Computed values

DFT-r2SCAN predicts that Zn4O3Te [I-42m] has a theoretical density of 6.09 g/cm^3, an energy above the convex hull of competing phases of 218 meV per atom and an E_coh of 3.21 eV atom⁻¹.

As measured, BaMn2Ge2 (I4/mmm) has an ordered moment of 3.66 μB (for Mn, 2 K, neutron powder diffraction). DFT-r2SCAN predicts that BaMn2Ge2 [I4/mmm] has a highest magnetic moment on any atom of 3.93 μ_B, a μ0M of 0.00 T, a modulus of the electron spin polarization P(EF) of 0.00 % and a FM stabilisation energy against the most favourable competing order of -92 meV per magnetic atom.